Computed values

compound	symmetry	theory	remark	result	expt.
potassium trihydrogen selenite (KH3Se2O6)	#60	rev-vdW-DF2	-	ΔH_f -1.10 eV atom⁻¹	formation enthalpy -1329.1 kJ/mol (polycrystal, 298.15 K, solution calorimetry)
CdCl2-type CoCl2	R-3m	HSE06	-	spin contribution to the Co magnetic moment 2.69 μB	ordered moment 3.1 μB (rhombohedral, for Co, neutron diffraction)
rock-salt chromium nitride	#225	MACE-MPA-0 (a learned potential that was trained on PBE), at its own relaxed structure and not DFT's	-	ΔH_f -0.33 eV atom⁻¹	formation enthalpy -124 kJ/mol (cubic)
NaBaP3O9	P212121	PBEsol	-	calculated energy band gap 5.48 eV	-
NaLiHSiB3O8	P21/c	PBEsol	-	compression modulus 55 GPa	-
barium magnesium fluoride (BaMgF4)	#36	revPBE+D3	of the electrons alone, at long wavelengths	n 1.50; birefringence δ 0.0346	refractive index 1.4657 (at 589 nm, middle principal value)
sodium metaborate (NaBO2)	#167	LAK	-	ΔH_f -2.44 eV atom⁻¹	formation enthalpy -975.7 kJ/mol (298 K)
LiNiPO4	Pnma	LAK	without LO-TO splitting	maximum zone-center phonon frequency (no LO-TO splitting) 1134 cm-1	-
half-Heusler TiNiSb	-	PBEsol	-	V/N 16.9 Å^3/atom	volume 16.87 Å³/atom (diffraction)
La3Se4	I-43d	revTPSS	-	ΔH_f -2.15 eV atom⁻¹	formation enthalpy -1340 kJ/mol (298 K)
RuGa2	#70	r²SCAN+rVV10	-	cohesive energy (E_c) 4.71 eV atom⁻¹	-
IrS2	Pnma	HSE06, corrected for spin-orbit coupling	-	ΔH_f -0.55 eV atom⁻¹	formation enthalpy -138 kJ/mol